How well do first-principles methods describe NbNiB (Cmcm)?

### Volume
| source | value | notes |
|---|---|---|
| r²SCAN | 11.09 Å³/atom | calculated |
| GGA-PBE | 11.26 Å³/atom | calculated |
| lab | 11.41 Å³/atom | diffraction |